First-principles data

| compound | space group | case | method | remark | ω_max(Γ) [cm⁻¹] | lab value |
|---|---|---|---|---|---|---|
| rock-salt CaO | Fm-3m | -0.8% biaxial strain in the (111) plane | DFT (LDA) | without LO-TO splitting | 301 | unstrained CaO (Fm-3m): highest zone-centre phonon = 311 cm⁻¹ |
| InAl3P3As | Pmm2 | - | r2SCAN+D4 | without LO-TO splitting | 453 | - |
| KTlH2Cl4 | I422 | - | B3LYP | without LO-TO splitting | 837 | - |
| ZnHg2Cd2S5 | I-4m2, tetragonal | ε_biax = -1% in the (001) plane | Stillinger-Weber (force field) | without LO-TO splitting | 435 | - |
| AlNi5 | Cmmm, orthorhombic | -1.5% axial strain in the [001] direction | EAM (force field) | without LO-TO splitting | 361 | - |
| VCu3S2Te2 | Cmm2, orthorhombic | - | PET-OMat-S (machine-learned potential) | without LO-TO splitting | 415 | - |
| Pt3Nb | Pm-3m, cubic | - | DFT-r2SCAN | without LO-TO splitting | 166 | - |
| InCr2 | I4/mmm, tetragonal | - | DFT-HSE06 | without LO-TO splitting | 398 | - |
| CoAsO4 | C2/m, monoclinic | - | MACE-MPA-0+D3(BJ) (machine-learned potential) | without LO-TO splitting | 604 | - |
| Li3Y6Al2In | Immm | - | DFT-PBEsol | without LO-TO splitting | 326 | - |
| ZnPd2Cu | Fm-3m | - | DFT-PBEsol | without LO-TO splitting | 219 | - |
| NbTaLi2O6 | Amm2, orthorhombic | ε_biax = -0.5% in the (001) plane | DFT-r2SCAN | without LO-TO splitting | 890 | - |